In experiments on RuP2 (Pnnm), the volume is 14.42 Å³/atom (diffraction). With PBEsol, at 300 K with vibrations, we obtain for marcasite-type RuP2 in Pnnm a mean atomic volume at T = 300 K from the PBEsol functional with lattice vibrations of 14.38 Å3/atom.
Calculations on Mg₃Rh₄As in No. 229 with PBEsol, at 300 K with vibrations yield a mean atomic volume at T = 300 K from the PBEsol functional with lattice vibrations of 14.22 Å3/atom.
With PBEsol, at 300 K with vibrations, we obtain for Pd₃TlH in No. 221 a mean atomic volume at T = 300 K from the PBEsol functional with lattice vibrations of 13.62 Å3/atom.
With PBEsol, at 300 K with vibrations, we obtain for TbLuW₂C₃ in No. 8 a mean atomic volume at T = 300 K from the PBEsol functional with lattice vibrations of 14.20 Å3/atom.
In the lab, ZnSe (F-43m) shows a volume of 22.76 Å³/atom (diffraction). With PBEsol, at 300 K with vibrations, we obtain for zincblende ZnSe in No. 216 a mean atomic volume at T = 300 K from the PBEsol functional with lattice vibrations of 22.53 Å3/atom.
Experiment gives HgS (F-43m) a volume of 25.05 Å³/atom (diffraction). With PBEsol, at 300 K with vibrations, we obtain for metacinnabar (HgS) a mean atomic volume at T = 300 K from the PBEsol functional with lattice vibrations of 25.47 Å3/atom.
With PBEsol, at 300 K with vibrations, we obtain for Y2Ag2Au in I4/mmm a mean atomic volume at T = 300 K from the PBEsol functional with lattice vibrations of 21.54 Å3/atom.
Calculations on NbNiB₂ in No. 62 with PBEsol, at 300 K with vibrations yield a mean atomic volume at T = 300 K from the PBEsol functional with lattice vibrations of 9.54 Å3/atom.
As measured, TbB2C2 (P4/mbm) has a volume of 10.29 Å³/atom (diffraction). Calculations on TbB₂C₂ in No. 127 with PBEsol, at 300 K with vibrations yield a mean atomic volume at T = 300 K from the PBEsol functional with lattice vibrations of 10.15 Å3/atom.
As measured, PtO (P42/mmc) has a volume of 12.34 Å³/atom (diffraction). Calculations on PtO in No. 131 with PBEsol, at 300 K with vibrations yield a mean atomic volume at T = 300 K from the PBEsol functional with lattice vibrations of 12.78 Å3/atom.
Calculations on Cs₂NaRhF₆ in No. 225 with PBEsol, at 300 K with vibrations yield a mean atomic volume at T = 300 K from the PBEsol functional with lattice vibrations of 16.97 Å3/atom.
Calculations on PmTmMg2 in Fm-3m with PBEsol, at 300 K with vibrations yield a mean atomic volume at T = 300 K from the PBEsol functional with lattice vibrations of 26.86 Å3/atom.
With PBEsol, at 300 K with vibrations, we obtain for MgBe₂P₂ in No. 164 a mean atomic volume at T = 300 K from the PBEsol functional with lattice vibrations of 14.29 Å3/atom.
With PBEsol, at 300 K with vibrations, we obtain for BaHgSbH in P3m1 a mean atomic volume at T = 300 K from the PBEsol functional with lattice vibrations of 25.25 Å3/atom.
With PBEsol, at 300 K with vibrations, we obtain for ZrIrBi in No. 216 a mean atomic volume at T = 300 K from the PBEsol functional with lattice vibrations of 22.03 Å3/atom.
Calculations on Y₂Ru₃Si₅ in No. 72 with PBEsol, at 300 K with vibrations yield a mean atomic volume at T = 300 K from the PBEsol functional with lattice vibrations of 16.09 Å3/atom.
Calculations on Hf₂Ti₄CN in No. 71 with PBEsol, at 300 K with vibrations yield a mean atomic volume at T = 300 K from the PBEsol functional with lattice vibrations of 14.92 Å3/atom.
In experiments on Zr2CuSb3 (P-4m2), the volume is 22.51 Å³/atom (diffraction). Calculations on Zr₂CuSb₃ in No. 115 with PBEsol, at 300 K with vibrations yield a mean atomic volume at T = 300 K from the PBEsol functional with lattice vibrations of 21.62 Å3/atom.
With PBEsol, at 300 K with vibrations, we obtain for NaHoIn₆ in No. 123 a mean atomic volume at T = 300 K from the PBEsol functional with lattice vibrations of 24.56 Å3/atom.
Experimentally, Cs2KVF6 (Fm-3m) has a volume of 18.51 Å³/atom (diffraction). With PBEsol, at 300 K with vibrations, we obtain for Cs2KVF6 in Fm-3m a mean atomic volume at T = 300 K from the PBEsol functional with lattice vibrations of 18.73 Å3/atom.
Calculations on NbB₂ in No. 166 with PBEsol, at 300 K with vibrations yield a mean atomic volume at T = 300 K from the PBEsol functional with lattice vibrations of 9.61 Å3/atom.
Calculations on Sc2BN in Cmcm with PBEsol, at 300 K with vibrations yield a mean atomic volume at T = 300 K from the PBEsol functional with lattice vibrations of 12.24 Å3/atom.
In the lab, Ba4Bi3 (I-43d) shows a volume of 41.94 Å³/atom (diffraction). Calculations on Ba₄Bi₃ in No. 220 with PBEsol, at 300 K with vibrations yield a mean atomic volume at T = 300 K from the PBEsol functional with lattice vibrations of 41.91 Å3/atom.
With PBEsol, at 300 K with vibrations, we obtain for LaOs₄Sb₁₂ in No. 204 a mean atomic volume at T = 300 K from the PBEsol functional with lattice vibrations of 23.90 Å3/atom.
Calculations on Dy₂Tl₅In in No. 123 with PBEsol, at 300 K with vibrations yield a mean atomic volume at T = 300 K from the PBEsol functional with lattice vibrations of 25.59 Å3/atom.
With PBEsol, at 300 K with vibrations, we obtain for Ca3Au4Zn2Ga5 in Immm a mean atomic volume at T = 300 K from the PBEsol functional with lattice vibrations of 19.18 Å3/atom.
In the lab, Nb7B6C3 (Cmmm) shows a volume of 10.53 Å³/atom (diffraction). Calculations on Nb₇B₆C₃ in No. 65 with PBEsol, at 300 K with vibrations yield a mean atomic volume at T = 300 K from the PBEsol functional with lattice vibrations of 10.46 Å3/atom.
Calculations on LaRu₆Pd₂Ga₈ in No. 139 with PBEsol, at 300 K with vibrations yield a mean atomic volume at T = 300 K from the PBEsol functional with lattice vibrations of 15.28 Å3/atom.
Calculations on K₄BaP₂ in No. 160 with PBEsol, at 300 K with vibrations yield a mean atomic volume at T = 300 K from the PBEsol functional with lattice vibrations of 33.91 Å3/atom.
Calculations on Li₃Tl₇ in No. 186 with PBEsol, at 300 K with vibrations yield a mean atomic volume at T = 300 K from the PBEsol functional with lattice vibrations of 24.83 Å3/atom.
Calculations on Pd₃Pb₂S₂ in No. 199 with PBEsol, at 300 K with vibrations yield a mean atomic volume at T = 300 K from the PBEsol functional with lattice vibrations of 20.54 Å3/atom.
With PBEsol, at 300 K with vibrations, we obtain for LaRhGeSi in Cmcm a mean atomic volume at T = 300 K from the PBEsol functional with lattice vibrations of 19.70 Å3/atom.